Computed values

* CdTiO3 [R3c]: DFT-PBEsol atomic volume 11 Å³/atom; vs experimental value: CdTiO3 (Pna21): volume = 11.03 Å³/atom (diffraction)